First-principles data

zinc-blende SiC (-1% (001) biaxial strain) was studied in PET-MAD-S 1.6 (machine-learned potential), where its volume per atom equals 10.2 Å^3/atom. In experiments on unstrained SiC (F-43m), the volume is 10.35 Å³/atom (diffraction). Within r2SCAN meta-GGA, PdHfO3 (R-3) (+2% uniaxial strain along [0001]) is found to have a volume per atom of 12.6 Å^3/atom. Sn2GeSiO8 (Pm) (+0.5% (001) biaxial strain) was studied in MACE-MPA-0 (machine-learned potential), where its volume per atom equals 10.7 Å^3/atom. LiCuS (F-43m) was studied in r²SCAN+D3(BJ), where its bulk modulus B0 equals 78 GPa. Within DFT (PBEsol), Hf2V2CN3 (C2/m) (+2% (100) biaxial strain) is found to have a volume per atom of 10.5 Å^3/atom. YScN2 (Cm) was studied in LAK (remark: doubtful: it includes the strain energy of another functional's geometry), where its energy relative to the ordered C2/m structure equals -4.057 meV/atom. Within PET-OMat-S (machine-learned potential), GeSi3O8 (C2/m) is found to have a volume per atom of 8.4 Å^3/atom. Within AM05, ZrTa2C3 (P-3m1) (+1.2% (0001) biaxial strain) is found to have a calculated energy gap of 0.00 eV. SrAl2ZrO6 (P4/mmm) (4 GPa) was studied in r2SCAN meta-GGA, where its relative change in volume ΔV/V0 equals -1.788 %. Within PBE+D3(BJ), MoReS3Te (P3m1) (-1% (0001) biaxial strain) is found to have an a-axis lattice constant of 3.144 angstrom, a c lattice constant of 12.76 angstrom, a volumetric mass density of 7.693 g cm⁻³, a mean nearest-neighbour (NN) spacing of 2.450 angstrom, a distance from rhenium to the closest atom in its first coordination shell of 2.349 angstrom and a longest Re–neighbour distance in the first coordination sphere of 2.349 angstrom. Within r²SCAN0, Pb2FeTaO6 (Fm-3m) (+3% strain along [111], no Poisson relaxation) (remark: not the ground state) is found to have a magnetic moment per atom of 0.50 Bohr magnetons per atom. CdFeO2 (P4/mmm) was studied in DFT (PBEsol), where its formation energy per atom equals -0.94 eV atom⁻¹.